Experimentally, Mg0.5Zn0.5O (alloy) has a band gap of 4.5 eV (film). Calculations on ordered Mg₀.₅Zn₀.₅O (#123) (under biaxial strain of +1.6% in the (110) plane) with r²SCAN yield a calculated bandgap energy of 2.20 eV. With PBE, we obtain for ordered Ga₀.₅Al₀.₅N (#160) (under biaxial strain of +0.8% in the (0001) plane) a calculated bandgap energy of 2.74 eV. With PBE, we obtain for CuAl₅ (#10) a calculated bandgap energy of 0.00 eV. With LDA, we obtain for ordered Ga₀.₂₅In₀.₇₅N (#166) a calculated bandgap energy of 0.26 eV. Calculations on antifluorite Rb₂O (#225) with LDA (VWN) yield a calculated bandgap energy of 1.36 eV. Calculations on ordered Si₀.₅Ge₀.₂₅Sn₀.₂₅ (#25) (under biaxial strain of +0.75% in the (001) plane) with PW91 (remark: doubtful: so small a gap may close between the k-points) yield a calculated bandgap energy of 0.02 eV. With PW91, we obtain for InAuPdSb (#156) a calculated bandgap energy of 0.00 eV. In the lab, CaCd2P2 (P-3m1) shows a band gap of 1.58 eV (powder, photoluminescence). Calculations on CaCd2P2 (P-3m1) with HSE06 yield a calculated bandgap energy of 1.76 eV. Calculations on KCdP (#129) with WC yield a calculated bandgap energy of 0.57 eV. Measurements on BP (F-43m) find a band gap of 2.1 eV. With HSE03, we obtain for zinc-blende BP (F-43m) a calculated bandgap energy of 1.78 eV. With HSE06, we obtain for CaMg₂Bi₂ (#164) a calculated bandgap energy of 1.09 eV. Calculations on WV2 (Fd-3m) with optB88-vdW yield a calculated bandgap energy of 0.00 eV. Calculations on HAlO2 (Pmn21) (+3% biaxial strain in the (001) plane) with HSE06 yield a calculated bandgap energy of 7.28 eV. As measured, Hf (hcp, P63/mmc) has a band gap of 0 eV (a metal, no gap). With WC, we obtain for Hf (#225) a calculated bandgap energy of 0.00 eV. With LAK, we obtain for ordered K₀.₂₅Na₀.₇₅Cl (#221) a calculated bandgap energy of 5.67 eV. With HSE06@PBE, we obtain for ordered Mg₀.₅Cd₀.₅Te (#156) a calculated bandgap energy of 2.09 eV. With PBEsol+D3, we obtain for SrGaSiH (#156) a calculated bandgap energy of 0.18 eV. In the lab, unstrained LiCl (NaCl structure, Fm-3m) shows a band gap of 9.5 eV (approximate value). Calculations on rock-salt LiCl (Fm-3m) (+3% biaxial strain in the (110) plane, other dimensions held) with HSE06@PBE yield a calculated bandgap energy of 7.32 eV. In the lab, SnO2 (P42/mnm) shows a band gap of 3.5 eV (rutile). Calculations on rutile SnO2 (P42/mnm) with GW (G0W0 from PBE) yield a calculated bandgap energy of 2.41 eV. Calculations on CaC2-type BaO₂ (shear strain of +4.5% between the [110] and [001] directions) with PW91 yield a calculated bandgap energy of 2.34 eV. As measured, CuZn (Pm-3m) has a band gap of 0 eV (metallic, no gap). Calculations on β-brass (CuZn) (Pm-3m) with vdW-DF yield a calculated bandgap energy of 0.00 eV. Experiment gives unstrained SrSe (Fm-3m) a band gap of 3.81 eV (single crystal, optical spectra). With HSE06, we obtain for rocksalt SrSe (#225) (uniaxial strain ε = +0.75% along [001]) a calculated bandgap energy of 3.03 eV. When BaF2 (Fm-3m) at ambient pressure is measured, the band gap is 10.5 eV. With HSE06@PBE, we obtain for cubic BaF2 (Fm-3m) (at 4 GPa) a calculated bandgap energy of 9.17 eV. Calculations on GaBAs₂ (#115) with MS2 yield a calculated bandgap energy of 0.62 eV. With RPBE, we obtain for rocksalt MgS (uniaxial strain ε = +1% along [001]) a calculated bandgap energy of 2.90 eV. Calculations on CaMg₂Sb₂ (#164) with r2SCAN+rVV10 yield a calculated bandgap energy of 1.06 eV. With PBE, we obtain for C11b TaNi₂ (uniaxial strain ε = +2% along [110]) a calculated bandgap energy of 0.00 eV. Calculations on alpha-LiAlO2 (R-3m) with GLLB-SC yield a calculated bandgap energy of 10.18 eV. Experiment gives Bi (R-3m) a smallest direct gap of 0.01 eV (0 K, L-point gap of a semimetal, indirect band overlap). With rSCAN, we obtain for alpha-Bi a calculated bandgap energy of 0.00 eV. Calculations on RbO₂ (#139) (with the lattice vectors of BaO₂) with PBE+D3 yield a calculated bandgap energy of 0.00 eV. Calculations on antifluorite Li₂Se (pressure: 4 GPa) with HSEsol yield a calculated bandgap energy of 3.64 eV. Experimentally, GaAs (F-43m) has a band gap of 1.35 eV (direct). Calculations on zinc-blende GaAs (F-43m) with HSE06@PBE yield a calculated bandgap energy of 1.25 eV.